Calculated properties

Task: estimate the Boltzmann equation in PET-MAD, on a structure that the potential relaxed and DFT didn't result for Zn2GeO4 (zinc germanate) (space group R-3, #148) (temperature: 300).
Answer: coherence fraction κ_C/κ_L at 300 K (MLIP, BTE) 10.91 %, Γ_4ph/Γ_total of heat-carrying modes (300 K, BTE, ML potential) 8.7 %, mean free path above which phonons carry half of the heat at 300 K (Boltzmann transport, machine-learned potential) 48.9 nm, aa component of the lattice thermal conductivity tensor at 300 K (phonon Boltzmann equation, ML interatomic potential) 3.87 W/m-K, MLIP-based phonon thermal conductivity in the b direction at 300 K from Boltzmann transport theory 3.87 W/m-K and c-axis κ_lat at 300 K from Boltzmann transport with a machine-learned force field 6.97 W/m-K

Task: estimate the Boltzmann equation in r2SCAN result for BeK2GeS4 (space group C2, #5) (temperature: 300).
Answer: r2SCAN BTE mode-averaged phonon linewidth normalized by frequency at 300 K 10.62 %

Q: What does r²SCAN give for Pd5Ag2Au5 (space group P-4m2)?
A: The E_form is -0.12 eV atom⁻¹.

Q: What does r2SCAN+rVV10 give for In4SbAs3 (space group P-43m, #215)?
A: The cell volume per atom is 29.7 A^3/atom.

Q: What does r²SCAN give for hexagonal Gd2O3 (space group P-3m1)?
A: The frequency of the lowest Γ-point optical mode is 104 cm-1.

Task: estimate the r2SCAN+rVV10 result for In3Se4 (space group P-3m1).
Answer: E_form -0.59 eV atom⁻¹

Q: What does r2SCAN, Reuss's bound at 300 K give for MgTiB2O6 (space group R-3, #148)?
A: The r2SCAN-calculated K_Reuss at 300 K is 143.7 GPa.

Task: estimate the r²SCAN result for Nb2Ta4C5 (space group C2/m, #12).
Answer: E_form -0.71 eV atom⁻¹

Q: What does r²SCAN give for a (20-21)-oriented InIr2Sb surface (space group P-6m2, #187)?
A: The surface formation energy is 1.43 J m⁻².

Q: What does a learned potential, at 300 K with vibrations, on a structure that the potential relaxed and DFT didn't give for PON (phosphorus oxynitride) (space group R-3, #148)?
A: The finite-temperature volume V at 300 K (MLIP, vibrations included) is 13.91 A^3/atom.

Q: What does r²SCAN give for a (010)-oriented AlGaMg2O5 surface (space group Ima2, #46) (remark: may be polar)?
A: The surface formation energy is 2.83 J m⁻².

Q: What does r2SCAN+U give for Li5V3O8 (space group C2/m)?
A: The crystal density is 3.84 g/cm^3 and the energy above the convex hull of competing phases is 34 meV per atom.

Q: What does HSE give for Sn2Mg2As3P (space group C2, #5)?
A: The calculated E_g is 1.49 eV.

Q: What does r²SCAN give for LaB3O6 (lanthanum metaborate) (space group P2_1/c, #14)?
A: The lattice thermal conductivity along the most conductive direction at 300 K (r2SCAN) is 5.99 W/m-K.

Task: estimate the GGA-PBEsol result for Zr6NbN7 (space group R-3).
Answer: E_form -1.83 eV atom⁻¹

Task: estimate the r²SCAN result for U2PdS4 (space group Fdd2, #43).
Answer: maximum magnetic moment on an individual atom 1.94 Bohr magnetons, saturation magnetisation μ_0M_s 0.31 T and energy by which FM order is favored over the best competing order 3 meV per magnetic atom

Task: estimate the derived from AMSET without the carriers' screening of phonons (r2SCAN's bands fitted to HSE06's, with spin-orbit coupling), and from the phonons' Boltzmann equation (r2SCAN) result for Nb2MgCu4Te8 (space group I-4m2, #119) (temperature: 300).
Answer: p-type zT_max at 600 K with κ_lat extrapolated from 300 K 0.72

Q: What does r²SCAN give for AlScN2 (space group Pmc2_1, #26)?
A: The incompressibility is 159 GPa.

Task: estimate the HSE result for Ti4MgO9 (space group P-1, #2).
Answer: E_form -3.13 eV atom⁻¹

Q: What does perturbation theory (r2SCAN) give for Pb4S7 (space group C2, #5) (temperature: 300, bands: hse06, carriers: holes, doping: 19)?
A: The electronic contribution to the dielectric constant as entered in AMSET is 9.5.

Task: estimate the BSE on r2SCAN result for bcc sulfur hexafluoride (space group Im-3m, #229).
Answer: linear dichroism at the S 1s absorption edge 0.00 Mb and energy of the first S K-edge peak below the conduction band minimum (BSE) 2.4 eV

Task: estimate the r²SCAN result for K2Rb2Cs2O (space group I4_1/acd, #142).
Answer: magnetic moment per atom 0.00 μ_B/atom

Q: What does r²SCAN give for Ag3Mn (space group Cmmm, #65)?
A: The maximum magnetic moment on an individual atom is 4.35 Bohr magnetons, the saturation magnetisation μ_0M_s is 0.00 T, the absolute DOS spin polarization at E_F is 0.00 % and the energy by which FM order is favored over the best competing order is -83 meV per magnetic atom.

When Al2O3 (corundum, R-3c) is measured, the size of the birefringence is 0.008 (ruby and sapphire varieties). When Al2O3 (sapphire, R-3c) is measured, the refractive index is 1.768 (single crystal, at 587.6 nm).
Q: What does HSE06, of the electrons alone, at long wavelengths give for Al2O3 (alumina) (space group Cm, #8)?
A: The optical refractive index is 1.676 and the birefringence δ is 0.035.

When YTe (Fm-3m) is measured, the volume is 28.57 Å³/atom (diffraction).
Q: What does r2SCAN+rVV10 give for YTe (yttrium monotelluride) (space group P6_3/mmc, #194)?
A: The cell volume per atom is 29.3 A^3/atom.

Task: estimate the HSE06 with spin-orbit coupling where it matters, over all directions result for In3CdAsSe4 (space group R3m, #160) (carriers: electrons).
Answer: average electron effective mass 0.17 m_0

Q: What does r²SCAN give for a (211)-oriented Ga12ZnBa4Ge4P6 surface (space group I-43m, #217) (remark: may be polar)?
A: The surface formation energy is 0.86 J m⁻².

Task: estimate the r²SCAN result for Sr7LaTa6V2O24 (space group R32) (wavelength: 555, thickness: 200).
Answer: CIELAB red–green component 24, CIE 1976 colour parameter b* 26, CIELAB chroma 35, flat-surface solar absorptance 68 %, visible light transmission (VLT) at 200 nm film thickness 6 % and bandwidth of hyperbolic dispersion 0.00 eV

Task: estimate the r²SCAN result for Al7YN8 (space group Cm, #8).
Answer: E_form -1.52 eV atom⁻¹

In experiments on SnAu (P63/mmc), the formation enthalpy is -30.5 kJ/mol (hexagonal, 298 K).
Task: estimate the r²SCAN result for δ-SnAu (space group P6_3/mmc, #194).
Answer: E_form -0.13 eV atom⁻¹

Experiment gives InSe (phase not stated) a formation enthalpy of -28.2 kcal/mol, or -0.611 eV/atom (298 K, combustion calorimetry).
Task: estimate the r2SCAN+rVV10 result for InSe (indium monoselenide) (space group Pbca, #61).
Answer: E_form -0.63 eV atom⁻¹

Task: estimate the r2SCAN+rVV10 result for beta-K2SO4-type rubidium tetrabromozincate.
Answer: E_form -1.62 eV atom⁻¹